GW (G₀W₀@PBE) run on α-quartz SiO₂ (P3₁21), under 20 GPa pressure finished: calculated band-gap energy = 9.54 eV [experiment: SiO2 (quartz, P3121) at ambient pressure: band gap 9.0 eV (approximate)]
DFT (r2SCAN) run on OsSb₂ (osmium antimonide) (Pnnm), +2% strain applied along the [100] axis finished: maximum first-shell Sb–neighbour separation r_max = 3.220 Å, ⟨ε⊥⟩ = -0.586 %
DFT (PBEsol) run on Mg-Pb compound Mg₂Pb (Fm-3m) (remark: without LO-TO splitting) finished: ω_max(Γ) = 203 cm⁻¹
DFT (PBE) run on InGaO₃ (indium gallium oxide) (Cm), +3% equibiaxial strain in (100), other strain components zero finished: effective mass of electrons = 0.13 m₀
DFT (r2SCAN) run on GaAl₄As₅ (gallium aluminum arsenide) (Cm), [001] axis strained by -3%, remaining dimensions unchanged finished: hole effective mass mh* harmonically averaged over directions = 0.259 m₀, elastic strain energy = 10.28 meV/atom, stress along the uniaxial loading direction (positive for tension) = -4.840 GPa
DFT (PBE) run on Hf₃Zr₃N₄ (hafnium zirconium nitride) (C2/m), +1.5% strain applied along the [001] axis finished: unit cell dimension a = 15.70 Å, unit-cell edge length b = 3.237 Å, unit-cell parameter c = 5.705 Å, density = 9.978 g/cm3, average nearest-neighbor distance = 2.283 Å, distance from zirconium to the closest atom in its first coordination shell = 2.280 Å
DFT (PBEsol) run on Eu3 F2 In2 O5 (I4/mmm) finished: E_f = -2.47 eV/atom
r²SCANh run on CsNbWO₆ (cesium niobium tungsten oxide) (Imma) finished: calculated band-gap energy = 3.86 eV [experiment: CsNbWO6 (alloy, Fd-3m): band gap 3.5 eV (diffuse reflectance)]
r²SCAN+rVV10 run on BaO (barium oxide) (P4/nmm), at the lattice parameters of PbO (remark: doubtful) finished: hole effective mass mh* harmonically averaged over directions = 1.473 m₀
LAK run on C54-TiSi₂, under 2.5 GPa pressure finished: DOS within ~0.2 eV of EF = 0.327 states/eV per atom
DFT (r2SCAN) run on PdNi₃Si₄ (palladium nickel silicide) (Pm), +2.4% strain applied along the [001] axis finished: mean atomic volume = 12.8 Å³/atom
DFT (LDA) run on MnP-type NiSi (Pnma), -1.5% equibiaxial strain in (100), other strain components zero finished: DOS within ~0.2 eV of EF = 0.247 states/eV per atom, elastic strain energy = 7.670 meV/atom, direction-averaged in-plane stress σip (positive for tension) = -7.349 GPa
DFT (PBEsol) run on HfSnGe2O8 (Cmm2), +1.2% biaxial strain in the (010) plane finished: hole effective mass mh* harmonically averaged over directions = 1.651 m₀, elastic strain energy = 5.182 meV/atom, direction-averaged in-plane stress σip (positive for tension) = 6.656 GPa
HSE06@PBE run on Ga2AlB2N5 (Imm2), -1.2% biaxial strain in the (001) plane finished: calculated band-gap energy = 4.14 eV
DFT (PBE) run on NaMnAs (P4/nmm), +2.25% shear strain between [110] and [001] finished: average nearest-neighbor distance = 2.704 Å, distance from sodium to the closest atom in its first coordination shell = 3.060 Å, maximum first-shell Na–neighbour separation r_max = 3.645 Å
HSE06@PBE run on Ge3 N8 Si2 Sn1 (Pm), +2.4% strain applied along the [100] axis finished: calculated band-gap energy = 3.47 eV
SevenNet-l3i5 (machine-learned potential) run on In₃GaAlP₅ (indium gallium aluminum phosphide) (Cm) finished: compression modulus = 61 GPa
DFT (r2SCAN) run on MoPt (P-6m2), -3% biaxial strain in the (0001) plane finished: DOS within ~0.2 eV of EF = 0.727 states/eV per atom, average Fermi velocity = 6.121 10⁵ m/s
DFT (LDA) run on HfO2 (P42/nmc) finished: min. optical phonon freq. at Γ (imag. as negative) = 109.3 cm⁻¹, average high-frequency dielectric constant = 5.170, polarization-averaged long-wavelength refractive index = 2.274, birefringence (ne − no) = -0.095 [experiment: HfO2 (phase not stated): electronic permittivity 4 (from refractive index squared), refractive index 1.95 (infrared)]
MACE-MPA-0 (machine-learned potential) run on Ga3 In3 N4 Sb2 (Cm), ε_biax = -3% in the (100) plane finished: elastic strain energy = 9.126 meV/atom, direction-averaged in-plane stress σip (positive for tension) = -2.562 GPa
DFT (r2SCAN) run on RbNaSe (rubidium sodium selenide) (F-43m) finished: unit cell dimension a = 7.548 Å, density = 2.895 g/cm3, average nearest-neighbor distance = 3.268 Å
DFT (LDA) run on simple cubic Bi (remark: doubtful) finished: average Fermi velocity = 16.74 10⁵ m/s
GFN1-xTB (tight binding) run on B1 GaN finished: vL (polycrystal) = 5.611 km/s, shear sound speed (polycrystalline) = 3.208 km/s, Debye temperature from elastic constants = 476.6 K [experiment: GaN (P63mc): longitudinal speed of sound 7.8 km/s (from the single-crystal elastic constants), transverse speed of sound 4.444 km/s (single crystal, average of measured single-crystal elastic constants), Debye temperature 600 K (298 K)]
DFT (PBE) run on NbPtS4 (P2/m) (remark: doubtful: it includes the strain energy of another functional's geometry) finished: E_f = -0.56 eV/atom